Calculated properties

rhombohedral Ba4Sr5Mn8GeO27 in R-3m
functional: DFT (r2SCAN)
calculated density: 5.59 g cm⁻³
E_hull (compound itself excluded from the hull): 52 meV atom⁻¹
atomisation energy per atom: 5.31 eV/atom

triclinic AgBi2TaTe2O10 in P-1
functional: DD-r²SCANH with spin-orbit coupling
calculated bandgap energy: 4.09 eV

enargite-type copper selenophosphate
functional: hybrid DFT (HSE06)
calculated E_g (direct): 1.30 eV
calculated band gap including spin-orbit coupling: 1.25 eV
calculated density: 5.37 g cm⁻³
E_hull (compound itself excluded from the hull): -65 meV atom⁻¹
expt.: optical gap = 1.4 eV (at room temperature, by diffuse reflectance, on a powder), band gap = 1.35 eV (optical band gap)

orthorhombic Fe2PdAl2B2 in Cmmm
functional: DFT (r2SCAN)
net spin moment: 0.00 μ_B/atom

orthorhombic calcium metagermanate perovskite
functional: hybrid DFT (HSE06)
calculated bandgap energy: 3.86 eV

M'-type lutetium orthotantalate
functional: DFT (r2SCAN)
E_form: -3.52 eV/atom

triclinic NaTa7Nb2C9 in P1
functional: DFT (r2SCAN)
modulus of rigidity: 182 GPa
E-modulus: 438 GPa

rhombohedral Hf5Al2C3(10-11) in R-3m
functional: DFT (r2SCAN)
E_surf: 2.26 J/m^2

trigonal Hf9ZrInGa3C6Sb in P3m1
functional: DFT (r2SCAN)
incompressibility: 144 GPa

rhombohedral RbAcS2 in R-3m
functional: r²SCAN+rVV10
calculated density: 4.81 g cm⁻³
E_hull (compound itself excluded from the hull): -126 meV atom⁻¹
atomisation energy per atom: 4.89 eV/atom

rhombohedral NaGa6Al2TaN10 in R3m
functional: DFT (r2SCAN)
calculated bandgap energy: 0.00 eV

YRh2In in Fm-3m
functional: DFT (r2SCAN)
volume per atom: 18.0 Å³/atom

rhombohedral NiAl2GeO6 in R3
functional: r²SCAN+U
remark: the magnetic order is undecided
magnetic polarization J: 0.00 T
energy by which FM order is favored over the best competing order: -0.4 meV per magnetic atom

rhombohedral Ni5Zn3GaAs in R3m
functional: r²SCAN+rVV10
volume per atom: 11.7 Å³/atom

rhombohedral PbHgS2 in R-3m
functional: r²SCAN+rVV10
net spin moment: 0.00 μ_B/atom

orthorhombic Ce2Ta2C3 in Cmmm
functional: DFT (r2SCAN)
net spin moment: 0.00 μ_B/atom

NaSnOF3 in Pnma
functional: hybrid DFT (HSE06)
volume per atom: 14.2 Å³/atom

orthorhombic CuPSe2 in Pbcn
functional: hybrid DFT (HSE06)
calculated bandgap energy: 1.25 eV

Mn4SnGe in P4/nmm
functional: DFT (r2SCAN)
modulus of rigidity: 36 GPa
E-modulus: 93 GPa

monoclinic Rb2CeS3 in C2/m
functional: hybrid DFT (HSE06)
calculated bandgap energy: 2.22 eV

hexagonal ScNb3O6 in P6322
functional: HSEsol
net spin moment: 0.00 μ_B/atom

tetragonal CsSc3Ru2Sn(001) in I4/mmm
functional: DFT (PBEsol)
E_surf: 0.04 J/m^2

monoclinic Ta3W5Mo4(010) in C2/m
functional: DFT (PBEsol)
E_surf: 3.29 J/m^2

orthorhombic Sn5O8 in Pca21
functional: r²SCAN+rVV10
modulus of rigidity: 48 GPa
E-modulus: 115 GPa